Simulation summary

compound, space group, system, method, remark, result, measured
VFeCo4B8, C2/m, -, r2SCAN+rVV10, -, density of states within about 0.4 eV of the Fermi level 0.346 states/eV per atom; spin polarisation near the Fermi level 6.91 %; largest spin moment on one atom 2.380 μB, -
AgCuAl2S4, I-42m, -, hybrid DFT (HSE06), -, electron effective mass 0.25 m_e, -
Bi3InSb2Te9, Cm, "sheet, 1-layer slab", HSE06+D3(BJ), doubtful: it includes the strain energy of another functional's geometry, formation energy -0.09 eV/atom, -
Y6LuGaO, F-43m, -, WC, doubtful: it includes the strain energy of another functional's geometry, energy of mixing from Y6Ga2O and Y6Lu2O in the Fm-3m structure 44.22 meV/atom, -
Pb4SnTe5, I4/mmm, -, r2SCAN+rVV10, -, electron effective mass 0.15 m_e, -
Zr6N6Te2S, P-31m, -, DFT (PBEsol), -, bulk modulus 151 GPa, -
Ca2Pt2Ge, Fdd2, "(100) slab, film thickness 7.3 Å", DFT (PBEsol), -, density of states within about 0.2 eV of the Fermi level 0.617 states/eV per atom, -
Nb3In, P4/mmm, "(110) surface, 7.2 Å film", optB86b-vdW, -, work function 4.73 eV, -
B20 PtAl, -, -, PET-OMat-S (machine-learned potential), -, shear modulus (Hill average) 73.89 GPa; Young's modulus (Hill average) 195.4 GPa; elastic constant C11 286.5 GPa; elastic constant C12 131.2 GPa; elastic constant C44 71.51 GPa; Poisson's ratio (Hill average) 0.322, -
BaRh2GeP, I4mm, "(100) slab, film thickness 6.0 Å", DFT (r2SCAN), -, theoretical band gap 0.00 eV, -
V5MoSi2, P-4m2, "Zr incorporated on the vanadium sublattice (site 1 of 2), 1 of 20 replaced", AM05, -, density of states within about 0.4 eV of the Fermi level 1.077 states/eV per atom, -
NaAg2InCl6, R3, -, DD-RSH-CAM, -, theoretical widest gap near the Fermi level 5.198 eV; theoretical gap between filled and empty levels 5.198 eV, -
ZnAs2, P43212, "(001) slab, film thickness 9.7 Å", SCAN+rVV10, -, ionization potential 4.94 eV, -
Heusler TiPd2Al, -, "(110) slab, film thickness 15.3 Å", r2SCAN+SOC, doubtful: it includes the strain energy of another functional's geometry, surface energy 1.58 J/m2, -
IrPdZnSn, I-4m2, "(100) slab, film thickness 8.3 Å", DFT (LDA), doubtful, density of states within about 0.2 eV of the Fermi level 0.463 states/eV per atom, -
HgBi2, P-3m1, "(10-10) slab, film thickness 3.9 Å", DFT (PBEsol), doubtful, work function 3.91 eV, -
Th2Al2C3, Pnnm, -, optPBE-vdW, -, density of states within about 0.4 eV of the Fermi level 0.169 states/eV per atom, -
At2Br, C2, -, r2SCAN+D3(BJ), -, formation energy -0.45 eV/atom, -
Sc2Te3, P-1, "neutral Cu interstitial, 30-atom cell, Te-rich", PET-OMat-S (machine-learned potential), -, formation energy 0.49 eV, -
ZrTiN, C2/m, "(001) surface, 19.7 Å film", DFT (PBEsol), -, density of states within about 0.2 eV of the Fermi level 0.898 states/eV per atom, -
In3Al2AsSb4, I-4m2, "(100) slab, film thickness 4.5 Å", DFT (r2SCAN), -, surface energy 0.43 J/m2, -
Ga3AlPAs3, Pmm2, "Si incorporated on the Al sublattice, 1 of 4 replaced", hybrid DFT (HSE06), -, theoretical widest gap near the Fermi level 1.706 eV; theoretical gap between filled and empty levels 0.000 eV, -
KPb2C2O6F, P63/mmc, "sheet, 1-layer slab", HSE06+D3, -, theoretical band gap 4.44 eV, bulk KPb2C2O6F (P63/mmc): band gap = 3.9 eV (UV-vis absorption edge)
RhTeBr, P3m1, -, MGGAC, -, theoretical smallest direct gap 1.733 eV, -